First-principles data

GaAl2As3 (space group I-4m2) (-2% biaxial strain in the (001) plane) was studied in DFT-PBE (remark: doubtful), where its static relative permittivity equals 13.
Within DFT-PBE, tetragonal LiCa2InO4 (space group No. 123) is found to have a density of states N(E) averaged over approximately EF ± 0.2 eV of 0.116 states/eV per atom.
MoPO5 (space group P4/n) was studied in MACE-MPA-0 (machine-learned potential), where its atomic volume equals 13 Å³/atom. In experiments on MoPO5 (Cc), the volume is 12.23 Å³/atom (300 K, diffraction).
Within DFT-r2SCAN, WGeSi (space group Cmcm) (+2% biaxial strain in the (010) plane) (remark: doubtful) is found to have a density of states N(E) averaged over approximately EF ± 0.2 eV of 0.107 states/eV per atom.
MoSSe (space group P63mc) was studied in GFN1-xTB (tight binding) (remark: doubtful: it relaxed to a cell whose proportions differ from the given one's by over 8%), where its lowest ω_opt(Γ) (< 0 if imaginary) equals 17.70 cm^-1.
orthorhombic Ag3Cl2Br (space group No. 71) was studied in DFT-PBE, where its formation energy per atom equals -0.4 eV atom⁻¹.
Within CHGNet 0.3.0 (machine-learned potential), tetragonal Nd2FeO4 (space group No. 139) (remark: without LO-TO splitting) is found to have a top zone-centre optical mode of 686 cm^-1.
NiCrSb (space group F-43m) was studied in DFT-PBE, where its theoretical band gap equals 0.0 eV.
trigonal CdZnSe2 (space group No. 156) was studied in DFT (LDA) (remark: without LO-TO splitting), where its top zone-centre optical mode equals 225 cm^-1.
GeBiInTe4 (space group P2) was studied in DFT-PBE, where its ρ_calc equals 6.109 g/cm^3, its mean distance to the closest neighbouring atom equals 2.844 Å, its lattice parameter a equals 7.239 Å, its cell length b equals 9.669 Å, its lattice parameter c equals 7.293 Å and its conventional-cell β equals 105.0 °.
Within GFN1-xTB (tight binding), 3R-NbS2 is found to have a density of states N(E) averaged over approximately EF ± 0.2 eV of 1.402 states/eV per atom and a mean Fermi velocity ⟨vF⟩ of 1.158 10⁵ m/s.
In2Ga2AlP5 (space group R3m) (at 1.5 GPa) was studied in PBE+D3(BJ), where its theoretical Eg (direct) equals 0.938 eV.
KBiSn2O6 (space group P4/mmm) was studied in DFT-PBEsol, where its formation energy per atom equals -1.6 eV atom⁻¹.
rock-salt AgCl (space group Fm-3m) (+0.8% biaxial strain in the (111) plane) was studied in DFT-r2SCAN, where its strain energy per atom equals 0.170 meV atom⁻¹ and its average of the two in-plane principal stresses (tension taken as positive) equals 0.217 GPa.
Within DFT-r2SCAN, monoclinic TiMoAl6 (space group No. 12) is found to have a formation energy per atom of -0.4 eV atom⁻¹.
Within PET-OMat-S (machine-learned potential), hexagonal Pb5HgS6 (space group No. 187) (remark: without LO-TO splitting) is found to have a top zone-centre optical mode of 242 cm^-1.
Within DFT-PBE, monoclinic NdFe2Ni6Ge3 (space group No. 15) is found to have a formation energy per atom of -0.3 eV atom⁻¹.
Within PBE+D3(BJ), rhombohedral Al2AsSb (space group No. 160) is found to have a conduction-band effective mass of 0.11 mₑ.
cubic NbRuAgAl (space group No. 216) was studied in DFT-PBE, where its ρ_calc equals 8.526 g/cm^3, its mean distance to the closest neighbouring atom equals 2.750 Å, its lattice parameter a equals 6.351 Å and its Nb-site bond length averaged over the 8 nearest neighbours equals 2.750 Å.
Within PET-OMat-S (machine-learned potential), C-type Lu2Si2O7 (ε_[100] = -1.2%, uniaxial) is found to have an atomic volume of 13 Å³/atom. In the lab, unstrained Lu2Si2O7 (C2/m) shows a volume of 12.51 Å³/atom (293 K, diffraction).
Within DFT-r2SCAN, hexagonal NiCu (space group No. 187) (remark: doubtful) is found to have a density of states N(E) averaged over approximately EF ± 0.2 eV of 0.770 states/eV per atom.
Within WC, tetragonal CrTaN2 (space group No. 123) (ferromagnetic) is found to have a density of states N(E) averaged over approximately EF ± 0.4 eV of 0.443 states/eV per atom, a DOS spin polarization near EF of 4.19 % and a maximum site-projected spin moment of 2.390 μ_B.
Within DFT-r2SCAN, orthorhombic WTi3Si4 (space group No. 25) (ε_[001] = -1.5%, uniaxial) (remark: doubtful: the average over energy may be far from the value at the Fermi level itself, and can even change the other way) is found to have a density of states N(E) averaged over approximately EF ± 0.2 eV of 0.429 states/eV per atom.
Within DFT (LDA), rhombohedral AuFe (space group No. 166) is found to have a density of states N(E) averaged over approximately EF ± 0.2 eV of 0.909 states/eV per atom, a mean Fermi velocity ⟨vF⟩ of 3.734 10⁵ m/s, a DOS spin polarization near EF of -68.98 % and a maximum site-projected spin moment of 2.769 μ_B. As measured, AuFe (P4/mmm) has an ordered moment of 2.5 μB (film, for Fe).
hexagonal SrCuSb (space group No. 194) (+3% (0001) biaxial strain) was studied in DFT-PBEsol, where its atomic volume equals 26 Å³/atom.
Within PET-OMat-S (machine-learned potential), hexagonal W5MoN6 (space group No. 187) (remark: without LO-TO splitting) is found to have a top zone-centre optical mode of 464 cm^-1.
tetragonal W3MoO12 (space group No. 99) (at 4 GPa) was studied in PET-OMat-S (machine-learned potential), where its atomic volume equals 14 Å³/atom.
Within DFT-PBE, tetragonal Mn6RuPtN2 (space group No. 123) (+2% (110) biaxial strain) (remark: doubtful) is found to have an out-of-plane strain normal to (110) of -1.652 %.
Within DFT-PBEsol, monoclinic Al3As2Sb (space group No. 8) (+3% biaxial (001) strain at constant perpendicular cell length) is found to have a strain energy per atom of 19.70 meV atom⁻¹ and an average of the two in-plane principal stresses (tension taken as positive) of 4.011 GPa.
ReMoS2Se2 (space group P3m1) was studied in optB88-vdW (remark: doubtful: it includes the strain energy of another functional's geometry), where its formation energy per atom equals -0.5 eV atom⁻¹.
chalcopyrite CuGaSe2 (space group No. 122) (-1.5% (001) biaxial strain) was studied in DFT (LDA), where its atomic volume equals 21 Å³/atom. Experimentally, unstrained CuGaSe2 (I-42d) has a volume of 21.76 Å³/atom (293 K, diffraction).
Within PBE+D3, orthorhombic Na2ZnSiO4 (space group No. 20) is found to have a conduction-band effective mass of 0.41 mₑ.